Computed values

1. Sr3Fe2O6 in Imm2: r2SCAN+U V/N 13.7 Å³ per atom
2. CrVO4 in Cmm2: r2SCAN+U V/N 9.9 Å³ per atom; vs experimental value: CrVO4 (Cmcm): volume = 11.38 Å³/atom (diffraction)
3. Zr5Ge3 in P63/mcm, no spin: r2SCAN V/N 19.9 Å³ per atom
4. Bi2CdSe4 in Fd-3m: r2SCAN+rVV10 V/N 30.1 Å³ per atom
5. PdCuAu in P4/mmm: r2SCAN V/N 14.6 Å³ per atom
6. Li10B2N5 in Immm: r2SCAN V/N 10.6 Å³ per atom
7. LiYZrO4 in Pmc21: r2SCAN V/N 13.1 Å³ per atom
8. inverse Heusler Fe2CoGe: PBE V/N 11.7 Å³ per atom
9. Be2GaAsTe2 in P3m1: r2SCAN V/N 22.7 Å³ per atom
10. CsPbBr3 in R-3: HSEsol V/N 43.2 Å³ per atom; vs experimental value: CsPbBr3 (Pnma): volume = 39.66 Å³/atom (293 K, diffraction)
11. Na2CuP in Cmcm: HSEsol V/N 19.2 Å³ per atom; vs experimental value: volume = 20.05 Å³/atom (diffraction)
12. IrTeI in P63mc: r2SCAN+rVV10 V/N 28.0 Å³ per atom
13. RbMo4O12 in C2/m: r2SCAN+rVV10 V/N 15.4 Å³ per atom
14. Eu(OH)Br in R3m: r2SCAN+rVV10 V/N 19.1 Å³ per atom
15. HgAu2S4 in P-1: r2SCAN+rVV10 V/N 22.6 Å³ per atom
16. MnOsIr3 in Cm: r2SCAN V/N 14.0 Å³ per atom
17. Cs3AuSn2 in I-42m: r2SCAN V/N 59.3 Å³ per atom
18. Li5ScIr2 in I-42d: r2SCAN V/N 14.5 Å³ per atom
19. LiCr2F6 in P321: r2SCAN+U V/N 11.4 Å³ per atom
20. CeZr3NbN5 in R3m: r2SCAN V/N 12.4 Å³ per atom
21. full-Heusler Co2FeAl: r2SCAN V/N 11.3 Å³ per atom
22. BaCu4CdO4 in C2221: r2SCAN V/N 15.6 Å³ per atom
23. InPaO4 in I41/amd: r2SCAN V/N 12.4 Å³ per atom
24. CdCr2Te4 in Fd-3m: r2SCAN V/N 28.4 Å³ per atom
25. BaAu2Pb2 in P4/nmm, no spin: r2SCAN V/N 28.6 Å³ per atom
26. Cs4HgP2 in R-3m: PBE V/N 46.4 Å³ per atom
27. BaNdCr2O6 in P4/mmm: PBE V/N 11.8 Å³ per atom
28. B1 TiC: r2SCAN+rVV10 V/N 10.1 Å³ per atom; vs experimental value: volume = 10.13 Å³/atom (diffraction)
29. RbNaSn2O3 in R32: r2SCAN+rVV10 V/N 20.1 Å³ per atom
30. Zn2Hf3Ta2O13 in P1: HSE06 V/N 11.0 Å³ per atom
31. Cs2Ag2F9 in C2/m: r2SCAN V/N 22.8 Å³ per atom
32. MgAu2Sn3 in Pn-3m: r2SCAN V/N 23.7 Å³ per atom